When monoclinic Pb3SSeTe2Zn (space group Pm, No. 6) (+2.4% uniaxial strain along [001]) is calculated with HSE03, the calculated band gap is 1.11 eV. We ran HSEsol on orthorhombic CoMn (space group Pmma, No. 51) and found that its volume is 9.6 Å³ per atom. When orthorhombic CSi (space group Cmmm, No. 65) (at 6 GPa) is calculated with PBEsol+D3(BJ), the lowest optical phonon at the zone centre (negative if imaginary) is 213.1 cm⁻¹. We ran PBEsol on MnPtCl6 (space group R-3) and found that its volume is 21.1 Å³ per atom. When cubic Ag3KSe4Zr (space group P-43m, No. 215) is calculated with PET-OMat-S (machine-learned potential), the shear modulus (Hill average) is 4.41 GPa, the Young's modulus (Hill average) is 12.57 GPa, the elastic constant C11 is 43.79 GPa, the elastic constant C12 is 20.15 GPa, the elastic constant C44 is 1.95 GPa and the Poisson's ratio (Hill average) is 0.425. When tetragonal BeCsP (space group P4/nmm, No. 129) is calculated with PBEsol (remark: doubtful), the mean electronic relative permittivity is 10.06, the mean lattice thermal conductivity at 300 K is 6.850 W/(m K), the lattice thermal conductivity across the c axis at 300 K is 10.12 W/(m K), the lattice thermal conductivity along the c axis at 300 K is 0.300 W/(m K), the mean lattice thermal conductivity at 300 K with a single isotope of each element is 6.850 W/(m K) and the long-wavelength refractive index (mean over directions) is 3.172. When rhombohedral LiLuS2 (space group R-3m, No. 166) is calculated with vdW-DF2, the elastic constant C13 is 20.10 GPa, the elastic constant C33 is 80.49 GPa, the elastic constant C44 is 19.48 GPa, the Poisson's ratio (Hill average) is 0.247, the longitudinal speed of sound in a polycrystal is 4.255 km/s and the transverse speed of sound in a polycrystal is 2.466 km/s. When tetragonal BiOSe (space group I4/mmm, No. 139) is calculated with r²SCAN, the volume is 20.7 Å³ per atom. We ran PBEsol+DMFT on Ta4Nb (space group R-3m) and found that its largest lasting moment of a d shell in the paramagnet is 0.129 μB, its largest instantaneous moment of a d shell is 1.729 μB and its mass enhancement of the quasiparticles is 1.024. We ran HSEsol on tetragonal SnTi3Zn2 (space group P4/mmm, No. 123) (on the lattice of Ti3Zn2Ga) and found that its lowest optical phonon at the zone centre (negative if imaginary) is 99.45 cm⁻¹. We ran DSH on Mg5ZnO6 (space group P-3m1) (at 10 GPa) and found that its calculated band gap is 7.55 eV. When chalcopyrite MgN2Si (space group I-42d, No. 122) is calculated with r²SCAN, the lowest optical phonon at the zone centre (negative if imaginary) is 301.4 cm⁻¹. When tetragonal Cu2Mg3Tl (space group P4/mmm, No. 123) is calculated with TM (remark: doubtful: the cell isn't fully relaxed), the energy of formation is 0.00 eV per atom. When VSSe (space group P3m1) (on the lattice of HfSSe) is calculated with HISS, the largest spin moment on one atom is 1.806 μB. We ran PBEsol on KInO2 (space group P63/mmc) and found that its lowest optical phonon at the zone centre (negative if imaginary) is 52.68 cm⁻¹, its mean electronic relative permittivity is 3.966, its long-wavelength refractive index (mean over directions) is 1.992 and its birefringence (extraordinary less ordinary index) is -0.186. We ran HISS+SOC on CoAs (space group Pnma) and found that its volume is 12.6 Å³ per atom. As measured, CoAs (Pnma) has a volume of 13.52 Å³/atom (diffraction). When orthorhombic Mg2O7SrTi2 (space group Imm2, No. 44) (-1% uniaxial strain along [100]) is calculated with rigid-ion Morse (force field) (remark: doubtful), the energy relative to the unstrained cell is 0.331 meV/atom and the uniaxial stress, positive in tension is -0.974 GPa. We ran PBEsol on tetragonal AlNaSe2 (space group I-42d, No. 122) (remark: without LO-TO splitting) and found that its top optical phonon is 377 cm⁻¹. We ran HSE06 on Ti2AgPdGa2 (space group P-6m2) (remark: doubtful: it includes the strain energy of another functional's geometry) and found that its energy of formation is -0.44 eV per atom. When rhombohedral In2SY2 (space group R-3m, No. 166) is calculated with PBEsol, the density is 5.719 g/cm³, the mean distance to the nearest neighbour is 2.721 Å, the lattice constant a is 3.676 Å, the lattice constant c is 32.72 Å and the mean distance from the Y site to its 3 nearest neighbours is 2.666 Å. When TiIrRhIn (space group I-4m2) (+0.5% biaxial strain in the (001) plane) is calculated with PBEsol (remark: without LO-TO splitting), the top optical phonon is 237 cm⁻¹. When alpha-Bi2SeO5 (space group Aem2) (+1.5% biaxial strain in the (001) plane) is calculated with rVV10, the volume is 16.8 Å³ per atom. Experimentally, unstrained Bi2SeO5 (Aem2) has a volume of 15.91 Å³/atom (293 K, diffraction). When tetragonal FePt4 (space group I4/m, No. 87) is calculated with PBEsol, the bulk modulus is 260 GPa. When monoclinic Al2In2S3Te3 (space group Cm, No. 8) is calculated with r2SCAN+rVV10, the calculated band gap is 0.62 eV. When rhombohedral Ag2InSb2Sn (space group R3m, No. 160) (-0.75% uniaxial strain along [0001]) is calculated with AM05, the calculated band gap is 0.00 eV. We ran RPA@r2SCAN on cubic Ir6MoV (space group Fm-3m, No. 225) and found that its energy of mixing from VIr3 and MoIr3 in the Pm-3m structure is -16.05 meV/atom. When W2Nb2GeSi7 (space group P4mm) is calculated with PBEsol, the resistivity at 300 K is 16.5 μΩ cm. We ran LDA on InAg2Sb (space group Pmmm) (remark: doubtful: it relaxed to a cell whose proportions differ from the given one's by over 8%) and found that its density of states within about 0.2 eV of the Fermi level is 0.310 states/eV per atom and its mean Fermi velocity is 9.130 10⁵ m/s. When trigonal As2Ba2Sr (space group P-3m1, No. 164) is calculated with r²SCAN (remark: without LO-TO splitting), the top optical phonon is 144 cm⁻¹. We ran BEEF-vdW on H3SBr (space group R3m) (+1.5% uniaxial strain along [1-100]) (remark: doubtful: it relaxed to a cell whose proportions differ from the given one's by over 8%; without LO-TO splitting) and found that its top optical phonon is 2188 cm⁻¹. We ran PBEsol on orthorhombic Al3Cu2Ir (space group Cmmm, No. 65) and found that its volume is 13.0 Å³ per atom. When monoclinic AlB2N3 (space group Cm, No. 8) (at 7.5 GPa) is calculated with mTASK, the calculated band gap is 4.35 eV.